DFT results

Formula  Space group  System  Functional  Result  experimental value
VReS4  -  atomically thin sheet, in-plane strain: -2%, biaxial  AM05  VBM depth below vacuum 5.73 eV  -
TiCoNiSi6  P3m1, #156  -  DFT (PBE)  calculated band-gap energy 0.00 eV  -
Ga3B2P3Sb2  R3m  -  DFT (PBE)  ΔHf 0.04 eV per atom  -
W3MoO12  P4, #75  -1% isotropic strain within the (001) plane  PET-OMAD-S (machine-learned potential)  lowest Γ-point phonon frequency excluding acoustic modes (imaginary reported as negative) -93.21 1/cm  -
Mg4HfN4  P-43m, #215  -  DFT (PBEsol)  harmonic mean of the directional hole effective masses 1.215 m_e  -
YNi5  P6/mmm, #191  +1% isotropic strain within the (0001) plane  DFT (PBEsol)  density of states N(E) averaged over approximately EF ± 0.2 eV 1.056 states/eV per atom; spin polarisation of the electronic states near the Fermi level -21.99 %; maximum spin magnetic moment on a single atom 0.329 μ_B; strain energy 2.385 meV per atom; average in-plane stress (tensile positive) 3.023 GPa  -
CsSb2Se6  Fd-3m, #227  at p = 1.5 GPa  DFT-LDA  density of states N(E) averaged over approximately EF ± 0.4 eV 0.525 states/eV per atom  -
Zn4TeO7  F-43m, #216  -  SevenNet-l3i5 (machine-learned potential)  ΔHf -1.20 eV per atom  -
AlB3N4  Imm2  at 1.5 GPa  revPBE+D3(BJ)  calculated band-gap energy 2.13 eV  -
BaSrZrTiO6  Pmm2  -  SevenNet-l3i5 (machine-learned potential)  isotropic shear modulus μ (Hill approximation) 71.72 GPa; Young's modulus (Voigt–Reuss–Hill average) 181.7 GPa; isotropic Poisson ratio (VRH) 0.267; longitudinal wave velocity of the polycrystalline aggregate 6.447 km s⁻¹; shear sound speed (polycrystalline) 3.636 km s⁻¹; ΘD (elastic) 498.7 K  -
alpha-cristobalite SiO2  -  -  non-SCC DFTB (tight binding)  volume 13.5 Å3/atom  volume 14.27 Å³/atom (diffraction)
KYHf2O6  Fm-3m  -  DFT (PBE)  ΔHf -2.98 eV per atom  -
Cs2NaBiBr6  Fm-3m, #225  -  r2SCAN meta-GGA  harmonic mean of the directional hole effective masses 1.994 m_e  -
Pt  Fm-3m  -  LAK  density of states N(E) averaged over approximately EF ± 0.2 eV 1.873 states/eV per atom; ⟨vF⟩ 3.996 10⁵ m/s; isotropic shear modulus μ (Hill approximation) 31.94 GPa; Young's modulus (Voigt–Reuss–Hill average) 91.13 GPa; elastic stiffness coefficient c11 246.4 GPa; elastic stiffness coefficient c12 188.2 GPa  shear modulus 64 GPa (fcc), Young's modulus 168 GPa (isotropic), C11 347 GPa (cubic, single crystal, 298 K), C12 250.7 GPa (cubic, single crystal)
Ba2ZrTiO6  P4/mmm, #123  at p = 12 GPa  DFT (PBEsol)  unit cell dimension a 5.635 angstrom; unit cell dimension c 4.017 angstrom; crystal density 6.635 g/cm^3; average nearest-neighbour interatomic distance 2.130 angstrom; shortest Ba–X distance (X in the first shell) 2.818 angstrom; longest Ba bond length in the first coordination shell 2.830 angstrom  -
Mn3ReO6  P-1, #2  -  PBE+U  unit cell dimension a 5.349 angstrom; cell parameter along the b axis 5.462 angstrom; unit cell dimension c 7.823 angstrom  -